Simulation summary

At the r²SCAN+U level, Na-ordered P2-NaCo2O4 (space group Pmmn) shows a calculated density of 4.52 g cm⁻³ and an energy above the convex hull of competing phases of -8 meV per atom.

According to r2SCAN, Th8UP (space group I4/mmm) has a net magnetization of 0.32 μB/atom.

When Ba2BiTaO6 (R-3) is measured, the band gap is 3.2 eV (film, 40 nm, optical absorption). According to HSE06, Ba2BiTaO6 (space group R-3) has a computed bandgap of 3.58 eV.

According to r2SCAN, CaAu2Ga2 (space group I4/mmm) has an enthalpy of formation of -0.57 eV per atom.

At the r2SCAN level, Al₂Ga₂CaBa₂ (space group Immm) shows an enthalpy of formation of -0.37 eV per atom.

According to vdW-DF-cx, SnCdCa₂S₄ (space group Pmmm) has an enthalpy of formation of -1.40 eV per atom.

According to HSE06, Mg₅GeAs₂ (space group R3̄m) has a computed min. direct gap of 1.35 eV.

At the r²SCAN+rVV10 level, Ca₂TeI₂ (space group P3̄m1) shows a calculated density of 4.14 g cm⁻³, an energy above the convex hull of competing phases of 2 meV per atom and a crystal binding energy relative to isolated atoms of 3.85 eV per atom.

At the r2SCAN level, BaNi2Si2 (space group Cmcm) shows a net magnetization of 0.00 μB/atom.

According to r²SCAN+U, TlPd2MoF6 (space group Fm-3m) has a maximum magnetic moment on an individual atom of 4.10 μ_B, a μ0M of 0.37 T and a min(E_non-FM) − EFM of 80 meV per magnetic atom.

At the r2SCAN level, NiSr₂N₂ (space group I4/mmm) shows a calculated density of 4.79 g cm⁻³, an energy above the convex hull of competing phases of -75 meV per atom and a crystal binding energy relative to isolated atoms of 4.29 eV per atom.

At the r2SCAN level, Al₂MgSiN₄ (space group Pc) shows a net magnetization of 0.00 μB/atom.

At the r2SCAN level, CaEuAuN (space group Cmcm) shows an enthalpy of formation of -0.99 eV per atom.

According to r2SCAN, TiEuN₂ (space group Pmmn) has a maximum magnetic moment on an individual atom of 6.58 μ_B, a μ0M of 1.46 T, an absolute DOS spin polarization at EF of 81 % and a min(E_non-FM) − EFM of 6 meV per magnetic atom.

As measured, Fe3GeTe2 (P63/mmc) has a saturation moment per atom of 0.7391 μB (2 K, vibrating-sample magnetometry). At the r²SCAN+rVV10 level, Fe₃GeTe₂ (space group P6₃/mmc) shows a net magnetization of 1.16 μB/atom.

According to r2SCAN, Ca6Ni23 (space group Fm-3m) has a calculated density of 6.57 g cm⁻³, an energy above the convex hull of competing phases of 60 meV per atom, a crystal binding energy relative to isolated atoms of 4.16 eV per atom and a D(EF) of 1.30 per eV per atom.

When DyNa3Cl6 (P21/c) is measured, the volume is 25.48 Å³/atom (293 K, diffraction). At the PBE level, cryolite-type DyNa₃Cl₆ shows a V/N of 26.3 Å³ per atom.

According to r2SCAN, monoclinic TbO₂H (remark: 4f moments left out) has a net magnetization of 0.00 μB/atom.

At the r2SCAN level, Ni3GaSb (space group P-6m2) shows a bulk modulus of 159 GPa.

According to PBEsol, Tc₂LaLiO₆ (space group Pmc2₁) has a net magnetization of 0.00 μB/atom.

According to r²SCAN+D4, SbB3O6 (space group C2) has a Sb-s weight at the VB edge of 23 %.

According to PBE, Cu₂Ir₄B₃ (space group Amm2) has an enthalpy of formation of -0.18 eV per atom.

According to r²SCAN+rVV10, K₅Rb₂Br₇ (space group Immm) has a computed bandgap of 4.64 eV.

At the r2SCAN level, Zn₂Be₃Cu₅ (space group P4/mmm) shows a computed bandgap of 0.00 eV.

At the r2SCAN level, CoSr₂SbO₆ (space group P2₁/c) shows a calculated density of 6.06 g cm⁻³, an energy above the convex hull of competing phases of 29 meV per atom and a crystal binding energy relative to isolated atoms of 5.02 eV per atom.

According to vdW-DF-cx, HfMgO₃ (space group R3c) has an enthalpy of formation of -3.28 eV per atom.

At the r2SCAN level, Al₅NiTb₃ (space group P6̄2m) shows a bulk modulus of 80 GPa.

According to r2SCAN, OsScBa₂O₆ (space group Cmcm) has a net magnetization of 0.30 μB/atom.

At the HSE06 level, Pb₂Cs₂O₃ (space group R3̄m) shows a computed min. direct gap of 1.97 eV.

At the PBE0 level, LiSrF3 (space group R-3c) shows a net magnetization of 0.00 μB/atom.

Experimentally, SnRhLa (P-62m) has a band gap of 0 eV (a metal, no gap). At the r2SCAN level, SnRhLa (space group Pnma) shows a computed bandgap of 0.00 eV.

At the r2SCAN level, LuNpO4 (space group P4/mmm) shows a calculated density of 10.78 g cm⁻³, an energy above the convex hull of competing phases of -6 meV per atom and a crystal binding energy relative to isolated atoms of 6.92 eV per atom.